Calculated properties

Crystal & Symmetry & expt. & Theory & Average volume per atom [Å³/atom] \\
\hline
zinc-blende AlP & F-43m, #216 & - & DFT-PBE & 20.9 \\
NbWC2 & P4/mmm, #123 & - & DFT-PBE & 10.8 \\
Nb2CSb MAX phase & - & - & DFT-r2SCAN & 16.0 \\
Zr2TiMoSi8 & P2 & - & AM05 & 14.7 \\
CoCu & P2/m, #10 & - & MACE-MPA-0 (machine-learned potential) & 11.4 \\
Ba4Zn3CdO4Se4 & Pm, #6 & - & DFT-PBE & 23.6 \\
In4AlGaP4As2 & C222 & - & PET-OMat-S (machine-learned potential) & 25.4 \\
4H-Ag & P6_3/mmc, #194 & volume 18.04 Å³/atom (diffraction) & DFT-PBE & 17.8 \\
SrCeO3 & P3m1 & - & MACE-MPA-0+D3(BJ) (machine-learned potential) & 15.3 \\
HfSnZr2S8 & P2/m, #10 & - & PBE+D3(BJ) & 22.1 \\
HfZrSe4 & Pc, #7 & - & PET-MAD-S 1.6 (machine-learned potential) & 23.1 \\
C & R-3m, #166 & C (Fd-3m): volume 5.67 Å³/atom (293 K, diffraction) & rev-vdW-DF2 & 8.9 \\
Mg2Hg6SeSTe6 & R3m, #160 & - & DFT-PBEsol & 32.1 \\
Na4O12IBr3 & R3, #146 & - & MACE-MPA-0 (machine-learned potential) & 16.2 \\
SrHg & Pm-3m & volume 30.93 Å³/atom (diffraction) & DFT-PBE & 32.1 \\
BaSrZr2O6 & Amm2 & - & DFT-PBE & 14.7 \\